| Compound | Space group | Case | Method | Remark | Result | measured |
|---|---|---|---|---|---|---|
| HfNi2Al5 | No. 139 | - | r2SCAN meta-GGA | - | rigidity modulus 95 GPa; Young's modulus E 230 GPa | - |
| Zn4SeS3 | R3m | (11-20) surface | r2SCAN meta-GGA | - | valence band maximum below the vacuum level 6.16 eV | - |
| MnNi4Ga3 | No. 123 | - | r2SCAN meta-GGA | - | maximum magnetic moment on an individual atom 3.73 Bohr magnetons; volume magnetization μ0M 0.00 T; abs((N_↑ − N_↓)/(N_↑ + N_↓)) at EF 0.00 %; energetic preference for ferromagnetism over the lowest-lying alternative ordering -11 meV per magnetic atom | - |
| PrMnCoSi2 | No. 119 | - | r2SCAN meta-GGA | - | incompressibility 103 GPa | - |
| MgHgZn2S4 | No. 121 | - | r2SCAN meta-GGA | - | crystal density 4.62 g/cm³; formation energy with respect to competing phases 30 meV per atom; atomization energy per atom 3.04 eV/atom | - |
| Na4Fe3AlO8 | No. 1 | (01-1)-oriented surface | r2SCAN meta-GGA | may be polar | surface formation energy 1.07 J m-2 | - |
| V7Ge | No. 200 | - | r2SCAN meta-GGA | - | incompressibility 194 GPa | - |
| LaTi6O12 | No. 12 | double counting: fixed, bands: pbesol, kelvin: 600 | PBEsol+DMFT at 600 K with a fixed double counting, paramagnetic | - | DMFT spectral gap in the paramagnetic state 0.0 eV; effective mass enhancement from dynamical mean-field theory 1.60; Sommerfeld coefficient γ per formula unit from DMFT 46.9 mJ/(mol K²); largest long-lived local moment along one axis in paramagnetic DMFT 0.45 Bohr magnetons; maximum DMFT instantaneous local moment √⟨m_z²⟩ 1.30 Bohr magnetons | - |
| InBi | No. 129 | - | r2SCAN meta-GGA | - | rigidity modulus 13 GPa; Young's modulus E 35 GPa | - |
| SrAg3Sb2 | No. 12 | - | r2SCAN meta-GGA | - | V/N 24.9 A^3/atom | - |
| spinel ZnIn2O4 | - | - | a learned potential, at 300 K with vibrations, on a structure that the potential relaxed and DFT didn't | - | mean atomic volume at T = 300 K from a machine-learned force field with lattice vibrations 12.62 A^3/atom | - |
| Ca2HfO4 | No. 55 | - | HSE06 hybrid DFT | - | computed band-gap energy 5.47 eV | - |
| Sc5Ge3 | No. 193 | - | r2SCAN meta-GGA | - | V/N 20.1 A^3/atom | - |
| Ge3P4 | P-43m | - | r²SCAN+rVV10 | - | crystal density 4.03 g/cm³; formation energy with respect to competing phases 35 meV per atom; atomization energy per atom 3.75 eV/atom | - |
| MgIn2GeN4 | I-42m | - | the RPA on formation and cohesion (on r²SCAN's orbitals) | - | RPA atomization energy per atom 3.99 eV/atom | - |
| alpha-B | R-3m | - | r²SCAN+rVV10 | - | V/N 7.2 A^3/atom | volume = 7.32 Å³/atom (diffraction) |